First-principles data

AuGaTe4 (C2/m) by r2SCAN+rVV10 -> average volume per atom 26.7 Å³ per atom
LaPdAl4Ge2 (R-3m) by r2SCAN -> average volume per atom 20.4 Å³ per atom
Ca4Cu3Am2O8Cl4 (I4/mmm) by r2SCAN+U+rVV10 -> average volume per atom 14.8 Å³ per atom
NiCu3 (Imm2) by r2SCAN -> average volume per atom 11.2 Å³ per atom
Ag2(O2)F3 (P-1) by r2SCAN -> average volume per atom 13.9 Å³ per atom
LiV3O6 (P1) by r2SCAN+U -> average volume per atom 9.8 Å³ per atom
C4H4FN3O (P2_1/c) by r2SCAN+rVV10 -> average volume per atom 9.1 Å³ per atom; vs lab value: volume = 9.46 Å³/atom (150 K, diffraction)
Sr3Ni2Sb4 (C2/m) by r2SCAN+rVV10 -> average volume per atom 27.2 Å³ per atom